Benchmark for NbSe2Br2 (C2/m)

Volume. Calculations give 27.43 Å³/atom with r2SCAN, 26.04 Å³/atom with r2SCAN+D3(BJ)-ATM+SOC, 25.25 Å³/atom with vdW-DF-cx, 25.63 Å³/atom with optB86b-vdW, 26.23 Å³/atom with r2SCAN+D4, 25.73 Å³/atom with r2SCAN+D3(BJ), 23.96 Å³/atom with LDA, 22.91 Å³/atom with PET-OMAD-S+D3(BJ) (machine-learned potential), 26.04 Å³/atom with r2SCAN+D3(BJ)-ATM, 25.13 Å³/atom with PBE+D3(BJ), 26.29 Å³/atom with rVV10, 25.66 Å³/atom with rev-vdW-DF2, 26.11 Å³/atom with HSE06+D3 and 25.74 Å³/atom with r2SCAN+rVV10. Measurements give 25.58 Å³/atom (293 K, diffraction).